formula & space group & system & functional & remark & result & measured \\
\hline
Al4AsS3 & I4/mmm & +1.2% strain applied along the [001] axis & CHGNet 0.3.0 (machine-learned potential) & without LO-TO splitting & highest phonon wavenumber at q = 0 (without LO–TO splitting) 303 cm-1 & - \\
Ra3BaF8 & Pm-3m & - & r2SCAN-L & - & reciprocal of the direction-averaged inverse hole effective mass 3.497 m_0; mixing energy relative to RaF2 and BaF2 in the Fm-3m structure 2.458 meV/atom & - \\
TiW2Se4Te2 & P3m1 & - & PBEsol+SOC & - & density of states N(E) averaged over approximately E_F ± 0.2 eV 0.399 states/eV per atom & - \\
Ni5V & F-43m & at the lattice parameters of ZrNi5 & DFT-r2SCAN & - & minimum optical phonon frequency ω_min at the Γ point (imaginary modes negative) 58.57 cm-1 & - \\
InCuSr2O3Se & P4/nmm & at the lattice parameters of Sr2CuInO3S & MACE-MPA-0 (machine-learned potential) & - & minimum optical phonon frequency ω_min at the Γ point (imaginary modes negative) -72.70 cm-1 & - \\
Cu4PtNb & F-43m & (110) biaxial strain, ε = -0.8% & DFT-r2SCAN & - & minimum optical phonon frequency ω_min at the Γ point (imaginary modes negative) 101.9 cm-1 & - \\
Cu3Si2 & R-3m & - & SevenNet-l3i5 (machine-learned potential) & - & V/N 12.4 A^3/atom & - \\
GeS2 & I-42d & (001) biaxial strain, ε = +1.5% & PET-OMat-S (machine-learned potential) & without LO-TO splitting & highest phonon wavenumber at q = 0 (without LO–TO splitting) 383 cm-1 & - \\
Al2ScRhS6 & R-3 & - & vdW-DF2 & - & reciprocal of the direction-averaged inverse hole effective mass 1.935 m_0; isotropic shear modulus μ (Hill approximation) 40.20 GPa; Hill-averaged Young's modulus 100.9 GPa; c11 133.5 GPa; c12 43.65 GPa; c13 40.62 GPa & - \\
CaAg4Sb2 & R-3m & - & r2SCAN+rVV10 & - & V/N 21.9 A^3/atom & - \\
InCaI3 & Cmcm & - & DFT-HSE06 & - & computed E_gap 3.64 eV & - \\
Ta4Ru3 & P6/mmm & - & DFT-HSE06 & - & computed E_gap 0.00 eV & - \\
Na2RbCs3P2 & P3m1 & - & DFT-PBEsol & - & longitudinal acoustic velocity (polycrystalline average) 2.378 km/s; transverse sound velocity v_t of the polycrystalline aggregate 1.401 km/s; Debye temperature derived from elastic moduli 139.6 K & - \\
HfTi2SiO8 & Cmm2 & at 3 GPa & r2SCAN+D3(BJ)-ATM & - & V/N 10.1 A^3/atom & - \\
paramontroseite VO2 & Pnma & -2% biaxial strain in the (001) plane & DFT-r2SCAN & - & V/N 10.3 A^3/atom & unstrained VO2 (Pnma): volume 11.21 Å³/atom (diffraction) \\
GaTi4GeN2 & P-6m2 & - & PET-OMat-S (machine-learned potential) & - & V/N 13.1 A^3/atom & - \\